{"formula": "Ta5WC6", "sg": "Cmmm", "xc": "WC", "density of states N(E) averaged over approximately E_F ± 0.4 eV [states/eV per atom]": 0.338}
{"formula": "BaCaTi2O6", "sg": "Cm", "case": "on the lattice of BaSrTi2O6", "xc": "HSE", "calculated bandgap [eV]": 3.66}
{"formula": "face-centered cubic Rh", "measured": "volume 13.75 Å³/atom (diffraction)", "xc": "GGA-PBE", "volume [Å³/atom]": 14.1}
{"formula": "Ag2AlBZrO6", "sg": "R3m", "xc": "MACE-MPA-0 (machine-learned potential)", "lowest q = 0 optical phonon frequency ν_opt (minus sign if imaginary) [1/cm]": -197.2}